With r²SCAN+rVV10, we obtain for Cs2BaTe2 in P-3m1 a volume per atom of 49 Å³/atom.
With r²SCANh, we obtain for ThTe4 in P4/nbm a volume per atom of 37 Å³/atom.
Calculations on Zr2N2Te in #15 with r²SCAN yield a volume per atom of 19 Å³/atom.
With r²SCAN, we obtain for Cu2Mo4O13 in P-1 a volume per atom of 15 Å³/atom.
Calculations on Sn4Fe in #123 with r²SCAN yield a volume per atom of 24 Å³/atom.
With r²SCAN+rVV10, we obtain for Pt9Ge2As6 in Fm-3m a volume per atom of 20 Å³/atom.
Calculations on RbNaLiTlF6 in P21 with r²SCAN yield a volume per atom of 15 Å³/atom.
Calculations on nickel monoboride (NiB) in #137 with r²SCAN yield a volume per atom of 8 Å³/atom. In experiments on NiB (Cmcm), the volume is 8.02 Å³/atom (diffraction).